formula & space group & case & functional & result & measured \\
\hline
AlSb & I-4m2 & Sn at the Al position, 12.5% Sn doping, -1.5% biaxial strain in the (001) plane & DFT-LDA & a 4.269 Å; average distance from the dopant site to its 4 nearest neighbors 2.811 Å; volume change per atom 2.085 % & - \\
CdZnSeTe & R3m & In substituting for Cd, 1 in 7 & GGA-PBEsol & a 4.324 Å; cell length c 21.12 Å; average distance from the dopant site to its 4 nearest neighbors 2.762 Å; volume change per atom 1.415 % & - \\
GaAl5P6 & C222 & - & GGA-PBE & a 5.509 Å; b-axis lattice constant 16.50 Å; cell length c 5.509 Å & - \\
InAl3C3 & P-6m2 & - & GGA-PBEsol & a 3.404 Å; cell length c 9.432 Å & - \\
CaSb2 & Cmcm & - & GGA-PBEsol & a 4.580 Å; b-axis lattice constant 16.66 Å; cell length c 4.268 Å; calculated density 5.783 g/cm3; ⟨d_NN⟩ 3.105 Å; shortest interatomic contact 2.978 Å & - \\
BaSnO2 & P21/c & - & GGA-PBEsol & a 5.216 Å; b-axis lattice constant 10.93 Å; cell length c 5.457 Å; calculated density 6.157 g/cm3; ⟨d_NN⟩ 2.234 Å; interaxial angle β in the conventional cell 92.64 ° & - \\
CaMg3H8 & Immm & - & r²SCAN & a 6.343 Å; b-axis lattice constant 6.377 Å; cell length c 6.709 Å & - \\
Pd3P & - & (010)-oriented slab, ~7 Å thick & GGA-PBEsol & a 5.131 Å; b-axis lattice constant 6.022 Å; ⟨d_NN⟩ 2.283 Å; thickness t measured between outermost atomic centres 5.990 Å & - \\
Ca2Pt3O8 & R-3m & - & GGA-PBE & a 6.293 Å; cell length c 15.44 Å; calculated density 7.465 g/cm3; ⟨d_NN⟩ 2.089 Å; average distance between Ca and its 6 nearest neighbours 2.369 Å & a = 6.196, c = 15.404 Å (diffraction) \\
ordered Ga0.5In0.5P & C2/m & As at the P position, 1/18 substitution & GGA-PBE & a 6.565 Å; b-axis lattice constant 3.778 Å; cell length c 6.609 Å; average distance from the dopant site to its 6 nearest neighbors 2.759 Å; volume change per atom 0.704 % & - \\
AuIn2Sn2 & Aea2 & - & GGA-PBEsol & a 6.292 Å; b-axis lattice constant 6.558 Å; cell length c 11.83 Å & - \\
InAlAsSb & Pmm2 & Cd at the In position, 1/8 substitution & GGA-PBE & a 4.265 Å; b-axis lattice constant 4.406 Å; cell length c 6.290 Å; average distance from the dopant site to its 4 nearest neighbors 2.747 Å; volume change per atom -0.349 % & - \\
Ta3NbS7Se & P3m1 & - & PBE+D3(BJ) & a 3.317 Å; cell length c 23.52 Å & - \\
YSc2InN4 & P4mm & Ti at the Sc position (site 1 of 2), 1/8 substitution & GGA-PBEsol & a 3.256 Å; cell length c 9.275 Å; average distance from the dopant site to its 6 nearest neighbors 2.212 Å; volume change per atom -0.935 % & - \\
InGaZnO4 & R3m & Sn at the Ga position, 1/4 substitution & GGA-PBE & a 3.407 Å; cell length c 26.38 Å; average distance from the dopant site to its 5 nearest neighbors 2.059 Å; volume change per atom 3.699 % & - \\
Tl3NbS2Se2 & Fmm2 & - & GGA-PBE & a 10.80 Å; b-axis lattice constant 11.55 Å; cell length c 7.955 Å & - \\
Ba2AgSb & Fm-3m & Pb at the Sb position, 1/8 substitution & GGA-PBEsol & a 8.211 Å; average distance from the dopant site to its 8 nearest neighbors 3.595 Å; volume change per atom 0.087 % & - \\
ordered Mo0.25W0.75Te2 & Pm & As at the Te position (site 1 of 8), 12.5% As-doped & PBE+D3(BJ) & a 6.288 Å; b-axis lattice constant 3.456 Å; cell length c 13.10 Å; average distance from the dopant site to its 3 nearest neighbors 2.656 Å; volume change per atom -3.543 % & - \\
TaWSSe3 & Pm & As at the Se position (site 5 of 6), 8.33% As-doped & PBE+D3(BJ) & a 5.736 Å; b-axis lattice constant 3.302 Å; cell length c 12.61 Å; average distance from the dopant site to its 3 nearest neighbors 2.632 Å; volume change per atom -0.526 % & - \\
Si3CGe2 & Cm & - & GGA-PBE & a 6.354 Å; b-axis lattice constant 11.03 Å; cell length c 3.640 Å & - \\
Be3Cu & C2/m & - & DFT-LDA & a 7.852 Å; b-axis lattice constant 2.658 Å; cell length c 7.108 Å & - \\
rutile (TiO2) & - & - & r²SCAN & a 4.602 Å; cell length c 2.961 Å; calculated density 4.230 g/cm3; ⟨d_NN⟩ 1.952 Å; average distance between Ti and its 6 nearest neighbours 1.962 Å & a = 4.59 Å (tP6), density 4.28 g/cm³ (rutile) \\
ScAl2N3 & P63mc & C substituting for N (next to 3 Al and 1 Sc), 4.17% C & r²SCAN & a 3.249 Å; cell length c 15.43 Å; average distance from the dopant site to its 4 nearest neighbors 2.046 Å; volume change per atom 0.614 % & - \\
PtPdSi & F-43m & - & r²SCAN & a 5.694 Å & - \\
RuNiGeSi & P21 & - & r²SCAN & a 4.645 Å; b-axis lattice constant 4.646 Å; cell length c 4.710 Å; calculated density 8.511 g/cm3; ⟨d_NN⟩ 2.396 Å; interaxial angle β in the conventional cell 90.44 ° & - \\
RuCoSi2 & - & (001) film, about 9 Å thick & GGA-PBEsol & a 4.560 Å; b-axis lattice constant 4.561 Å; ⟨d_NN⟩ 2.325 Å; thickness t measured between outermost atomic centres 7.569 Å & - \\
Mg3ZnCd2Te6 & Cm & - & r²SCAN & a 7.881 Å; b-axis lattice constant 13.66 Å; cell length c 7.868 Å; calculated density 4.693 g/cm3; ⟨d_NN⟩ 2.741 Å; interaxial angle β in the conventional cell 109.5 ° & - \\
ZrN & P63/mmc & - & r²SCAN & a 3.186 Å; cell length c 5.492 Å & - \\
HfSnS4 & P2/m & +1.5% biaxial strain in the (100) plane (hexagonal {0001}) & PBE+D3(BJ) & a 5.723 Å; b-axis lattice constant 3.679 Å; cell length c 6.453 Å & - \\
ordered Hf0.5Zr0.5O2 & Pc & - & DFT-LDA & a 5.014 Å; b-axis lattice constant 4.998 Å; cell length c 5.196 Å; calculated density 8.510 g/cm3; ⟨d_NN⟩ 2.052 Å; interaxial angle β in the conventional cell 90.16 ° & - \\
rutile RuO2 & - & - & GGA-PBEsol & a 4.466 Å; cell length c 3.095 Å & a = 4.51, c = 3.11 Å (tetragonal) \\
zinc-blende CdSe & F-43m & P substituting for Se, 1 in 16 & DFT-LDA & a 5.979 Å; average distance from the dopant site to its 4 nearest neighbors 2.448 Å; volume change per atom -0.928 % & - \\